When Ti2Sn3O10 (P42/mnm) is calculated with MACE-MPA-0 (machine-learned potential), the bulk modulus B0 is 177 GPa. We ran SCC-DFTB (tight binding) on diamond cubic Si (Fd-3m) and found that its bulk modulus B0 is 98 GPa. Experiment gives Si (Fd-3m) a bulk modulus of 98.8 GPa (300 K). When Cd4PTe2Br (Pmm2, orthorhombic) is calculated with PBE, the bulk modulus B0 is 26 GPa. When paraelectric hexagonal YGaO3 is calculated with PBE, the bulk modulus B0 is 160 GPa. When Be2Cd2Se3Te (P3m1, trigonal) is calculated with PBEsol, the bulk modulus B0 is 57 GPa. When AgInTe2 (P-4m2, tetragonal) is calculated with PET-MAD-S 1.6 (machine-learned potential), the bulk modulus B0 is 41 GPa. Experiment gives AgInTe2 (chalcopyrite, I-42d) a bulk modulus of 29.6 GPa. When NiSi (Pm-3m, cubic) (keeping the NiGa lattice) is calculated with PBE, the bulk modulus B0 is 114 GPa. Experiment gives unstrained NiSi (Pnma) a bulk modulus of 165 GPa (powder, 300 K, synchrotron X-ray diffraction in a diamond anvil cell). We ran PBE+D3 on face-centered tetragonal In and found that its bulk modulus B0 is 39 GPa. Experimentally, In (I4/mmm) has a bulk modulus of 41.1 GPa (300 K).